DFT results

## Fe3Co2Ni [Cmmm, orthorhombic]
EAM (force field) results
remark: doubtful: it relaxed to a cell whose proportions differ from the given one's by over 8%; without LO-TO splitting
maximum zone-center phonon frequency (no LO-TO splitting): 310 cm^-1

## PbSi2Ge3 [Cm, monoclinic]
DFT (PBE) results
remark: without LO-TO splitting
maximum zone-center phonon frequency (no LO-TO splitting): 372 cm^-1

## Au5Hg [P3m1, trigonal]
PET-OMAD-S (machine-learned potential) results
remark: without LO-TO splitting
maximum zone-center phonon frequency (no LO-TO splitting): 151 cm^-1

## wurtzite InN [P63mc]
DFT (PBEsol) results
remark: without LO-TO splitting
maximum zone-center phonon frequency (no LO-TO splitting): 560 cm^-1
experiment: InN (F-43m): highest zone-centre phonon = 457 cm⁻¹ (film, Raman scattering)